W3VSi5 in Imm2
functional: PBEsol
theoretical bandgap: 0.0 eV

tetragonal PTO, -1.6% [110] uniaxial strain
functional: PBEsol
cell volume per atom: 13 Å^3/atom
lab value: unstrained PbTiO3 (P4mm): volume = 12.68 Å³/atom (298 K, diffraction)

Ge9Si in I-4m2, +1.2% shear strain between [001] and [100]
functional: HSE06
remark: doubtful: the step to a band edge, which was taken from another method's bands, may not hold here
theoretical bandgap: 0.8 eV

YZrCl2, 2D sheet, both in-plane lattice constants changed by +2.4%
functional: PET-MAD-S 1.6 (machine-learned potential)
lowest Γ-point phonon frequency excluding acoustic modes (imaginary reported as negative): 70.61 1/cm